PBE+U predicts that FeZnMn4O8 (space group F-43m) has a largest local spin magnetic moment μ_spin of 4.180 μB. r2SCAN predicts that Mg4OsN4 (space group P-43m) (remark: doubtful) has a largest local spin magnetic moment μ_spin of 1.217 μB. r2SCAN predicts that KSr3V4O12 (space group P2) has a largest local spin magnetic moment μ_spin of 1.030 μB. PBE+U predicts that Ag4Cr2O5 (space group Fddd) has a largest local spin magnetic moment μ_spin of 2.890 μB. r2SCAN gives a 2D sheet of CuBrCl a largest local spin magnetic moment μ_spin of 0.514 μB. LDA+U predicts that ordered Ba0.5Sr0.5MnO3 (space group P-6m2) (+2.4% uniaxial strain along [1-100]) (remark: not the ground state) has a largest local spin magnetic moment μ_spin of 3.002 μB. PBE gives MnZn (space group Pm-3m) a largest local spin magnetic moment μ_spin of 2.946 μB. Measurements on Mn0.50Zn0.50 (alloy, β1, CsCl type, Pm-3m) find an ordered moment of 3.4 μB (for Mn, canted, total Mn moment, neutron diffraction). PBE gives Sc2Ni17C3 (space group R-3m) a largest local spin magnetic moment μ_spin of 0.000 μB. PBE predicts that Ni2Cu2N (space group P4/mmm) has a largest local spin magnetic moment μ_spin of 0.266 μB. r2SCAN+rVV10 gives MnS (space group Cmc2_1) a largest local spin magnetic moment μ_spin of 4.161 μB. In the lab, MnS (α, Fm-3m) shows an ordered moment of 5 μB (for Mn, 4.2 K). HSEsol gives Sr2RuSnO6 (space group I4/m) (at 2.5 GPa) a largest local spin magnetic moment μ_spin of 1.185 μB. PBE gives a sheet of CoCl2 (+2% uniaxial strain along a shortest lattice vector) a largest local spin magnetic moment μ_spin of 2.468 μB, a strain-induced change in total energy of 0.766 meV per atom and a uniaxial stress as force per unit width (positive for tension) of 0.558 N/m. HSE06 gives H2CoSeO5 (space group C2/c) a largest local spin magnetic moment μ_spin of 2.745 μB. PBE+U predicts that MgFe4Ag3O8 (space group C2/m) has a largest local spin magnetic moment μ_spin of 4.260 μB. r2SCAN gives CsCrBr3 (space group C2/m) a largest local spin magnetic moment μ_spin of 3.495 μB. WC predicts that Ba2LaRuO6 (space group P-1) (+2% uniaxial strain along [100], other dimensions held) has a largest local spin magnetic moment μ_spin of 1.869 μB. In the lab, unstrained Ba2LaRuO6 (P-1) shows an ordered moment of 1.96 μB (powder, for Ru, neutron diffraction). rVV10 predicts that rhombohedral CrBr3 has a largest local spin magnetic moment μ_spin of 2.767 μB. In the lab, it shows an ordered moment of 2.74 μB (for Cr, extrapolated to 0 K, by neutron diffraction, on a powder). LDA gives Na2NiAlF7 (space group Imma) a largest local spin magnetic moment μ_spin of 1.675 μB. Experiment gives Na2NiAlF7 (phase not stated) an ordered moment of 1.1 μB (for Ni, 4.2 K, neutron diffraction). revPBE predicts that GdCl3 (space group P6_3/m) has a largest local spin magnetic moment μ_spin of 7.049 μB. PBE predicts that CaCo3Si6 (space group Cmcm) has a largest local spin magnetic moment μ_spin of 0.000 μB. PBEsol predicts that BaNi2P2O8 (space group R-3) (+0.5% biaxial strain in the (10-10) plane) has a largest local spin magnetic moment μ_spin of 1.559 μB, a strain-induced change in total energy of 0.135 meV per atom and a ⟨σ∥⟩ (tension positive) of 0.723 GPa. In experiments on unstrained BaNi2P2O8 (R-3), the ordered moment is 2 μB (for Ni, 4.2 K, neutron diffraction). PBEsol predicts that AgCrZrTe4 (space group P2/m) has a largest local spin magnetic moment μ_spin of 3.022 μB. PBE predicts that LiCaCrF6 (space group P-31c) (spins alternating (0001) planes) has a largest local spin magnetic moment μ_spin of 2.702 μB. LDA+U predicts that MgCoO2 (space group Pmc2_1) has a largest local spin magnetic moment μ_spin of 2.496 μB.